DFT results

formula  symmetry  case  observed  functional  remark  result
C3H5N5  P2_1/c  at 1 GPa  -  r²SCAN+D3(BJ)  -  calculated E_gap 3.75 eV
C28H20N2O2S2  P2_1/c  at 2 GPa  -  r²SCAN+D3(BJ)  without LO-TO splitting  maximum zone-center phonon frequency (no LO-TO splitting) 3271 cm-1
Cd2Zn2SeTe3  Fmm2  -  -  DFT-r2SCAN  -  calculated direct gap Eg,dir 1.222 eV
SiGe7  P-4m2  -  -  DFT-r2SCAN  -  bulk modulus K 76 GPa
MgHgSn2P4  I-4  -  -  DFT-r2SCAN  -  lattice parameter a 5.906 Å; unit-cell edge length c 11.54 Å; ρ 4.835 g/cm^3; average nearest-neighbor distance 2.529 Å
Sc3Pd2Ag  P4/mmm  -  -  DFT-r2SCAN  -  formation energy per atom -0.72 eV per atom
B11 TiAu  P4/nmm  -  -  DFT-HSE06  -  calculated E_gap 0.00 eV
NbWRuCu5  Pmm2  on the lattice of NbWRuCo5  -  DFT-PBEsol  -  calculated E_gap 0.00 eV
MgBeZn2Se4  Fmm2  -  -  PBE0  -  calculated E_gap 3.78 eV
fluorite-type SnO2  Fm-3m  -  -  TPSS  doubtful: it includes the strain energy of another functional's geometry  energy difference ΔE with respect to the Pbcn phase 188.3 meV/atom
K4IrS4  C2/m  -  -  DFT-HSE06  not the ground state; doubtful  calculated E_gap 0.66 eV
CuAl2-type FeGe2  -  +1% uniaxial strain along [100]  -  PBEsol+DMFT  -  highest long-lived on-site d-electron moment in the paramagnetic (PM) phase 0.947 μ_B; max. instantaneous d moment 1.908 μ_B; quasiparticle mass enhancement factor m*/mb 2.660
Sc2AsTe  R-3m  +3% uniaxial strain along [11-20], other dimensions held  -  r²SCAN+SOC  -  electronic DOS in a window of about ±0.2 eV centered on the Fermi energy 0.499 states/eV per atom; mean Fermi speed 4.377 10⁵ m/s
Zr2PdMn3Al2  P3m1  -  -  HSEsol  -  magnetic moment per atom 1.31 μB/atom
InGa7Te2Se6  P3m1  at 2 GPa  -  HSE06+D3(BJ)  -  calculated E_gap 0.70 eV
CrB-type ZrSi  -  +2.25% uniaxial strain along [100]  unstrained ZrSi (Cmcm): volume 17.49 Å³/atom (diffraction)  DFT-PBEsol  -  volume 17.4 Å³/atom
Sn4Pb2S3Te3  Pm  -  -  DFT (LDA)  doubtful: the gap is so narrow that the bands may be crossed or inverted  calculated direct gap Eg,dir 0.208 eV
C7H7ClN2O  P-1  -  -  HSE06+D3(BJ)  -  calculated E_gap 3.76 eV
UCo4Sn  F-43m  +0.5% uniaxial strain along [111]  -  DFT-r2SCAN  -  calculated E_gap 0.00 eV
Sc5Sb  Cmmm  on the lattice of Ti5Sb  -  mBEEF  -  calculated E_gap 0.00 eV
scheelite-type NaO4I  -  -1% biaxial strain in the (001) plane  -  DFT (LDA)  -  strain energy 0.785 meV/atom; mean in-plane stress (negative in compression) -1.007 GPa
Li2BeSn  F-43m  -  -  DFT-HSE06  doubtful  calculated E_gap 0.36 eV
C8H18As2O4  C2/m  -  -  r²SCAN+rVV10  doubtful  hole eff. mass (directional harmonic avg.) 3.984 m₀
Sr2SnS3  C2/c  -  -  DFT-HSE06  -  formation energy per atom -1.63 eV per atom
CuInHf2O6  R3  -  -  DFT-PBEsol  -  formation energy per atom -2.50 eV per atom
In4S4TeSe  Cm  -  -  r²SCAN+D3(BJ)  -  calculated E_gap 0.33 eV
C8H8N18O8  P-1  -  -  N12  -  hole eff. mass (directional harmonic avg.) 5.868 m₀
RuAl3Co2  P3m1  -  -  PET-OMat-S (machine-learned potential)  -  GH 59.50 GPa; VRH-averaged elastic modulus E 154.5 GPa; C11 206.1 GPa; C12 93.29 GPa; C13 87.84 GPa; C33 201.0 GPa
TaMoW2Co8  P3m1  -  -  DFT-r2SCAN  doubtful: the average over energy may be far from the value at the Fermi level itself, and can even change the other way  electronic DOS in a window of about ±0.4 eV centered on the Fermi energy 1.386 states/eV per atom
Pb4ZnSe2Te3  I4mm  -  -  DFT-r2SCAN  doubtful: the gap is so narrow that the bands may be inverted  hole eff. mass (directional harmonic avg.) 0.261 m₀
Cu4PbSiS4Se2  Cm  -3.6% biaxial strain in the (001) plane, other dimensions held  -  DFT-r2SCAN  -  electronic DOS in a window of about ±0.4 eV centered on the Fermi energy 0.267 states/eV per atom; strain energy 27.21 meV/atom; mean in-plane stress (negative in compression) -6.518 GPa
KAg3ZrSe2S2  Cmm2  +3% biaxial strain in the (001) plane  -  DFT-PBEsol  -  volume 27.5 Å³/atom